With the RPA on the volume (on PBEsol's orbitals), we obtain for CsRbAt2 (P4/mmm) a RPA equilibrium volume of 47.41 Å³ per atom. Calculations on Na2PtO3 (Fddd) with the RPA on the volume (on PBEsol's orbitals) yield a RPA equilibrium volume of 11.20 Å³ per atom. As measured, it has a volume of 11.17 Å³/atom (diffraction). Calculations on NaBeAs (P4/nmm) with the RPA on the volume (on PBEsol's orbitals) yield a RPA equilibrium volume of 17.29 Å³ per atom. Experimentally, NaBeAs (P63/mmc) has a volume of 18.85 Å³/atom (diffraction). With the RPA on the volume (on PBEsol's orbitals), we obtain for K5I4Br (R-3m) a RPA equilibrium volume of 41.61 Å³ per atom.